First-principles data

rev-vdW-DF2 gives Ni2PAsSe6 (No. 8) (under biaxial strain of -2.4% in the (001) plane) a maximum first-shell bond length around phosphorus of 2.487 Å and an εzz (z normal to the (001) plane) of 1.709 %.

LDA gives Ag2Pb (No. 225) a cell volume per atom of 22.6 Å³/atom.

PBE+U predicts that La4CuCoO8 (Cmmm) has a magnetization M of 0.23 Bohr magnetons per atom.

LDA gives RuNiGe2 (No. 4) a Fermi-level density of states of 0.151 states/eV per atom.

PBEsol gives Zn3S2Se (No. 156) a computed bandgap of 1.40 eV.

r2SCAN predicts that orthorhombic Ca2Ge (under biaxial strain of -1.5% in the (001) plane) has a cell volume per atom of 27.3 Å³/atom. Measurements on unstrained Ca2Ge (P63mc) find a volume of 31.39 Å³/atom (diffraction).

RPBE gives Li2PdBr4 (No. 123) an electron effective mass of 0.69 m0.

PBEsol predicts that ordered PbZr0.5Ti0.5O3 (No. 107) has a lattice constant a of 5.669 Å, a c-axis lattice parameter of 8.299 Å, a density of 8.089 g/cm3, a mean nearest-neighbour distance of 2.050 Å, a shortest center-to-vertex distance in the Zr coordination polyhedron of 1.949 Å and a maximum first-shell bond length around zirconium of 2.337 Å.

MACE-MPA-0 (machine-learned potential) gives ordered W0.75Mo0.25Si2 (No. 10) (under biaxial strain of -3.6% in the (010) plane) a total energy per atom referenced to zero strain of 83.30 meV per atom and an average in-plane stress (tensile positive) of -29.06 GPa.

PET-OMAD-S (machine-learned potential) predicts that wurtzite GaSb (P63mc) has a bulk elastic modulus of 48 GPa. Experimentally, GaSb (F-43m) has a bulk modulus of 56 GPa (polycrystal, 298 K).

HSE06 gives YBr3 (No. 221) a computed bandgap of 4.20 eV.

PBEsol gives wurtzite MgTe (No. 186) (under biaxial strain of +1% in the (11-20) plane) a cell volume per atom of 33.7 Å³/atom. In experiments on unstrained MgTe (P63mc), the volume is 33.00 Å³/atom (diffraction).